In the lab, C6H4N2O (P21/c) shows a = 7.874, b = 6.058, c = 11.628 Å (single crystal, 295 K, single-crystal X-ray diffraction, on the paper's own axes). We ran HSE06+D3 on C6H4N2O (space group P21/c) (at 0.5 GPa) and found that its lattice constant a is 7.784 Å, its lattice parameter b is 5.903 Å, its unit-cell edge length c is 11.39 Å, its theoretical density is 1.525 g/cm³, its mean nearest-neighbour distance is 1.147 Å and its minimum distance from O to its nearest neighbors is 1.284 Å.

We ran DFT (PBEsol) on NaAg3HfS4 (space group P-43m, cubic) and found that its lattice constant a is 6.017 Å, its theoretical density is 4.980 g/cm³ and its mean nearest-neighbour distance is 2.494 Å.

When Y4Hf3 (space group I4/mmm, tetragonal) is calculated with r2SCAN meta-GGA, the lattice constant a is 3.284 Å, the unit-cell edge length c is 36.12 Å, the theoretical density is 7.597 g/cm³, the mean nearest-neighbour distance is 3.228 Å, the minimum distance from Hf to its nearest neighbors is 3.088 Å and the first-shell Hf bond distance (max.) is 3.471 Å.

We ran r2SCAN meta-GGA on Sc2Pd2Pb (space group P4/mbm, tetragonal) and found that its lattice constant a is 7.657 Å, its unit-cell edge length c is 3.320 Å, its theoretical density is 8.700 g/cm³, its mean nearest-neighbour distance is 2.820 Å, its minimum distance from Pb to its nearest neighbors is 3.014 Å and its first-shell Pb bond distance (max.) is 3.320 Å.

In the lab, FePd2Se2 (Ibam) shows a = 5.96, b = 10.576, c = 5.078 Å (single crystal, 295 K, single-crystal X-ray diffraction, on the paper's own axes). When FePd2Se2 (space group Ibam, orthorhombic) (-1.6% uniaxial strain along [010]) is calculated with DFT (PBEsol), the lattice constant a is 5.894 Å, the lattice parameter b is 10.27 Å, the unit-cell edge length c is 5.027 Å, the theoretical density is 9.318 g/cm³, the mean nearest-neighbour distance is 2.363 Å and the minimum distance from Fe to its nearest neighbors is 2.285 Å.

Experimentally, La3Cr2N6 (I4/mmm) has a = 3.853, c = 20.508 Å. When La3Cr2N6 (space group I4/mmm) (no spin) is calculated with r2SCAN meta-GGA, the lattice constant a is 3.844 Å, the unit-cell edge length c is 19.95 Å, the theoretical density is 6.814 g/cm³ and the mean nearest-neighbour distance is 2.065 Å.

We ran r2SCAN meta-GGA on MgCo2AsP (space group Fmm2, orthorhombic) (I4mm order) and found that its lattice constant a is 5.372 Å, its lattice parameter b is 5.373 Å, its unit-cell edge length c is 9.423 Å, its theoretical density is 6.058 g/cm³ and its mean nearest-neighbour distance is 2.345 Å.

When PtAu2AgIn2 (space group R3m) is calculated with r2SCAN meta-GGA, the lattice constant a is 4.168 Å, the unit-cell edge length c is 25.42 Å, the theoretical density is 12.07 g/cm³, the mean nearest-neighbour distance is 2.750 Å, the minimum distance from Au to its nearest neighbors is 2.727 Å and the first-shell Au bond distance (max.) is 2.929 Å.

We ran r2SCAN+rVV10 on ZrNbSe4 (space group P2/m, monoclinic) (+3% uniaxial strain along [001]) and found that its lattice constant a is 6.174 Å, its lattice parameter b is 3.606 Å, its unit-cell edge length c is 6.499 Å, its theoretical density is 5.739 g/cm³, its mean nearest-neighbour distance is 2.636 Å and its minimum distance from Zr to its nearest neighbors is 2.681 Å.

When dicalcium ruthenate (Ca2RuO4) (space group Cmce, orthorhombic) (at 16 GPa) is calculated with r2SCAN meta-GGA, the lattice constant a is 12.28 Å, the lattice parameter b is 5.113 Å, the unit-cell edge length c is 5.115 Å, the theoretical density is 5.070 g/cm³, the mean nearest-neighbour distance is 2.019 Å and the minimum distance from O to its nearest neighbors is 1.885 Å.

When BeSn2ZnTe4 (space group C2/m, monoclinic) (-3% biaxial strain in the (001) plane) is calculated with DFT (PBEsol), the lattice constant a is 14.41 Å, the lattice parameter b is 3.977 Å, the unit-cell edge length c is 6.969 Å, the theoretical density is 6.938 g/cm³, the mean nearest-neighbour distance is 2.795 Å and the minimum distance from Be to its nearest neighbors is 2.679 Å.

We ran r2SCAN meta-GGA on PdNiAu6 (space group I4/mmm, tetragonal) (-1% biaxial strain in the (001) plane) and found that its lattice constant a is 4.059 Å, its unit-cell edge length c is 15.88 Å, its theoretical density is 17.10 g/cm³, its mean nearest-neighbour distance is 2.777 Å, its minimum distance from Au to its nearest neighbors is 2.746 Å and its first-shell Au bond distance (max.) is 2.941 Å.

We ran r2SCAN meta-GGA on Ge4Si5C3 (space group P3m1, trigonal) (+0.8% biaxial strain in the (0001) plane) and found that its lattice constant a is 3.562 Å, its unit-cell edge length c is 17.58 Å, its theoretical density is 4.014 g/cm³, its mean nearest-neighbour distance is 2.077 Å, its minimum distance from C to its nearest neighbors is 1.888 Å and its first-shell C bond distance (max.) is 2.151 Å.

When unstrained HgS (cinnabar, P3121) is measured, a = 4.149, c = 9.495 Å (298 K, X-ray diffraction). We ran HSE06+D3 on cinnabar (mercury sulfide) (space group P3_221, trigonal) (+1.5% biaxial strain in the (11-20) plane) (remark: doubtful: two programs disagree under rev-vdW-DF2) and found that its lattice constant a is 4.321 Å.

When Ti2FeNi9 (space group P4/mmm) is calculated with DFT (PBEsol), the lattice constant a is 3.541 Å, the unit-cell edge length c is 10.58 Å, the theoretical density is 8.507 g/cm³ and the mean nearest-neighbour distance is 2.486 Å.

When Ga2BPAs2 (space group Imm2, orthorhombic) (+3% biaxial strain in the (001) plane) is calculated with HSE06 hybrid DFT, the lattice constant a is 3.798 Å, the lattice parameter b is 11.58 Å, the unit-cell edge length c is 5.253 Å, the theoretical density is 4.760 g/cm³, the mean nearest-neighbour distance is 2.207 Å and the minimum distance from B to its nearest neighbors is 2.102 Å.

We ran r2SCAN meta-GGA on Sc4BiS3 (space group I4/mmm, tetragonal) (+2% uniaxial strain along [110]) and found that its lattice constant a is 5.510 Å, its unit-cell edge length c is 10.82 Å, its theoretical density is 4.903 g/cm³, its mean nearest-neighbour distance is 2.638 Å, its minimum distance from Bi to its nearest neighbors is 2.755 Å and its first-shell Bi bond distance (max.) is 2.904 Å.

We ran r2SCAN+D3(BJ) on Po3AsP (space group P2/c, monoclinic) (+0.75% biaxial strain in the (100) plane) and found that its lattice constant a is 10.09 Å, its lattice parameter b is 8.268 Å, its unit-cell edge length c is 7.138 Å, its theoretical density is 8.176 g/cm³, its mean nearest-neighbour distance is 2.789 Å and its minimum distance from P to its nearest neighbors is 2.704 Å.

When BaSrLaTaO6 (space group Cm, monoclinic) (-1.5% uniaxial strain along [001]) is calculated with HSE06 hybrid DFT, the lattice constant a is 10.32 Å, the lattice parameter b is 6.078 Å, the unit-cell edge length c is 5.985 Å, the theoretical density is 6.848 g/cm³, the mean nearest-neighbour distance is 2.146 Å and the minimum distance from La to its nearest neighbors is 2.355 Å.

When Mg8Si3GeO16 (space group Pm, monoclinic) is calculated with r2SCAN meta-GGA, the lattice constant a is 4.788 Å, the lattice parameter b is 5.974 Å, the unit-cell edge length c is 10.19 Å, the theoretical density is 3.458 g/cm³, the mean nearest-neighbour distance is 1.775 Å and the conventional unit cell angle β is 90.05 °.

We ran r2SCAN meta-GGA on In7AlSb8 (space group Pmm2, orthorhombic) (-3% uniaxial strain along [001]) (remark: doubtful: the cells may differ in a second way, such as a distortion that only some of them made, so their differences needn't come from the stated change) and found that its lattice constant a is 5.943 Å, its lattice parameter b is 5.942 Å, its theoretical density is 6.794 g/cm³, its mean nearest-neighbour distance is 2.949 Å, its minimum distance from In to its nearest neighbors is 2.998 Å and its first-shell In bond distance (max.) is 3.949 Å.

When Co6HfTaTiSi6 (space group Fmm2, orthorhombic) (at 10 GPa) is calculated with r2SCAN meta-GGA, the lattice constant a is 5.069 Å, the lattice parameter b is 9.457 Å, the unit-cell edge length c is 15.21 Å, the theoretical density is 8.468 g/cm³, the mean nearest-neighbour distance is 2.291 Å and the minimum distance from Co to its nearest neighbors is 2.163 Å.

When LiCN (Pnma) is measured, a = 8.73, b = 3.73, c = 6.52 Å (diffraction, on the paper's own axes) and the density is 1.0755 g/cm³ (orthorhombic). We ran HSE06 hybrid DFT on lithium cyanide (LiCN) (space group Pnma, orthorhombic) and found that its lattice constant a is 8.612 Å, its lattice parameter b is 3.684 Å, its unit-cell edge length c is 6.717 Å, its theoretical density is 1.027 g/cm³, its mean nearest-neighbour distance is 1.463 Å and its minimum distance from Li to its nearest neighbors is 2.052 Å.

We ran DFT (PBEsol) on Gd2MoO2 (space group I4/mmm, tetragonal) (+2% uniaxial strain along [001]) and found that its lattice constant a is 3.865 Å, its unit-cell edge length c is 12.84 Å, its theoretical density is 7.663 g/cm³, its mean nearest-neighbour distance is 2.483 Å, its minimum distance from O to its nearest neighbors is 2.248 Å and its first-shell O bond distance (max.) is 2.248 Å.